DFT (PBEsol) run on AlSc₃N₄ (Pm3̄m, no. 221) finished: formation energy from the elements = -1.78 eV per atom
PET-OMAD-S (machine-learned potential) run on α-SnO (P4/nmm), neutral Sn vacancy, 32-atom cell, Sn-rich (remark: doubtful: it includes the strain energy of another functional's geometry) finished: E_f = 2.02 eV
DFT (PBE) run on AlN, N_Al (q = 0) in a sheet, simulation box of 32 atoms finished: electron work function = 2.90 eV
r2SCAN+rVV10 run on SnSe₂ (I4̄2d, no. 122), (110) surface, 8.2 Å slab (remark: doubtful: it includes the strain energy of another functional's geometry) finished: surface formation energy = 0.64 J m-2
DFT (PBEsol) run on HfSi₇C₈ (Pm, no. 6), Vac_Si (q = 0) (site 2 of 7), 32-atom supercell, elemental reference states (remark: doubtful: the cell, or its vacuum, may be too small for this result) finished: E_f = 4.98 eV
DFT (LDA) run on NbTiN₂ (I4₁/amd, no. 141), (001) surface, 8.6 Å slab (remark: doubtful: it includes the strain energy of another functional's geometry) finished: surface formation energy = 1.84 J m-2
DFT (PBEsol) run on Co2ZrSi2 (I4/mmm), (100) surface, 7.4 Å film finished: mean NN distance = 2.327 Å, height difference between the highest and lowest nuclei in the film = 5.865 Å, shortest interatomic distance = 2.193 Å
DFT (PBEsol) run on GeSn₃O₈ (P2/m, no. 10), Vac_Sn (q = 0) (site 1 of 2), simulation box of 48 atoms (remark: doubtful: the moment doesn't fit the electron count, so bands are partly filled on this k-mesh) finished: net μ_spin per cell = 3.888 μ_B, largest local spin magnetic moment μ_spin = 0.438 μ_B
DFT (r2SCAN) run on alpha-Bi₂O₃ (P2₁/c, no. 14) finished: a-axis length = 5.881 Å, unit-cell edge length b = 8.178 Å, lattice parameter c = 7.497 Å, volumetric mass density = 9.308 g cm⁻³, mean NN distance = 2.160 Å, β (conventional cell) = 112.8 ° [lab value: a = 5.849, b = 8.166, c = 7.51 Å (monoclinic alpha, P21/c setting, on the paper's own axes), density = 9.33 g/cm³ (296.45 K)]
DFT (PBEsol) run on AlGaSb₂ (Cm, no. 8), (010) surface, 5.5 Å slab finished: electron work function = 4.52 eV
DFT (LDA) run on NbW2ReS8 (Pmm2, no. 25), neutral Re on the S site (site 3 of 4), 24-atom supercell, referenced to the pure elements (remark: doubtful: it includes the strain energy of another functional's geometry) finished: E_f = 6.05 eV
DFT (r2SCAN) run on GeSc₂SeTe₃ (Imm2, no. 44), (010) surface, 11.6 Å slab finished: computed direct band gap = 0.900 eV
HSE06@PBE run on CaHF (F4̄3m, no. 216), (110) surface, 5.8 Å slab finished: CBM depth below vacuum = 0.78 eV
hybrid DFT (HSE06) run on HgZnSe2 (P3m1) finished: computed direct band gap = 0.671 eV
RPBE run on cotunnite-type SrH₂ (Pnma, no. 62), (001) surface, 10.8 Å slab finished: ionisation energy = 4.31 eV
DFT (r2SCAN) run on Ca₃GeS (Pnma, no. 62), N_S, N doping level: 12.5% (remark: doubtful: the moment doesn't fit the electron count, so bands are partly filled on this k-mesh) finished: computed maximum gap around the Fermi energy = 0.897 eV, computed energy gap between occupied and unoccupied states = 0.000 eV
DFT (PBE) run on 9R-ZnS, Ga_Zn (site 2 of 3), Ga doping level: 8.33% finished: a-axis length = 3.866 Å, lattice parameter c = 28.51 Å, doped-site bond distance d_avg, averaged over the 4 nearest neighbours = 2.454 Å, ΔV_atom/V_atom = 1.829 %
HSEsol run on hexagonal-diamond Ge (P63/mmc), (11-20) surface, 6.0 Å film, hydrogen-capped finished: computed direct band gap = 2.997 eV
DFT (PBEsol) run on AlInPAs (P3m1, no. 156), Vac_As (q = 0) (site 3 of 3), simulation box of 36 atoms (remark: doubtful) finished: net μ_spin per cell = 0.333 μ_B, largest local spin magnetic moment μ_spin = 0.025 μ_B
RPBE run on Al₃YN₄ (I4/mmm, no. 139) (remark: doubtful: it includes the strain energy of another functional's geometry) finished: formation energy from the elements = -1.07 eV per atom
DFT (PBEsol) run on LuGa3 (Pm-3m) finished: a-axis length = 4.144 Å [lab value: a = 4.19 Å (cubic AuCu3-type, powder X-ray diffraction)]
MACE-MPA-0 (machine-learned potential) run on Sc₂LuYO₆ (R3, no. 146) finished: B_0 = 156 GPa
DFT (r2SCAN) run on AlFe₂B₂ MAB phase, (100) surface, 5.8 Å slab (remark: doubtful) finished: electron work function = 4.65 eV
PET-OMat-S (machine-learned potential) run on Zn₄TeSe₃ (P4̄3m, no. 215), Vac_Te (q = 0), 32-atom supercell, elemental reference states finished: E_f = 2.90 eV
MEAM (force field) run on α-Fe, (110) surface, 13.8 Å slab finished: surface formation energy = 2.35 J m-2 [lab value: Fe (Im-3m): mean surface energy = 2.17 J/m²]
LAK run on cubic SrHfO3 (Pm-3m), Bi substituting for Hf, 1 in 8 (remark: doubtful) finished: net μ_spin per cell = 0.481 μ_B, largest local spin magnetic moment μ_spin = 0.113 μ_B
PBEsol+D3(BJ) run on Al₂NP (R3m, no. 160), Vac_N (q = 0), simulation box of 28 atoms (remark: doubtful: the moment doesn't fit the electron count, so bands are partly filled on this k-mesh) finished: net μ_spin per cell = 0.783 μ_B, largest local spin magnetic moment μ_spin = 0.034 μ_B
DFT (LDA) run on BiSbS₃ (Cm, no. 8), Pb_Bi (3-fold site), 1 out of 6 (remark: doubtful) finished: computed maximum gap around the Fermi energy = 0.447 eV
HSE06@PBE run on AlGaN₂ (P3m1, no. 156) finished: computed band gap = 3.99 eV
DFT (PBEsol) run on L12 PtCo₃, (111) surface, 6.2 Å slab finished: mean NN distance = 2.478 Å, height difference between the highest and lowest nuclei in the film = 4.186 Å, shortest interatomic distance = 2.448 Å
DFT (PBE) run on Ti₃HfSi₈ (C222, no. 21), Zr_Ti (site 2 of 2), 1 out of 6 (remark: doubtful: it includes the strain energy of another functional's geometry) finished: energy of substitution = 0.04 eV
DFT (PBEsol) run on Rh₄SrBaGe₄ (C2/m, no. 12), (010) surface, 4.2 Å slab finished: surface formation energy = 1.38 J m-2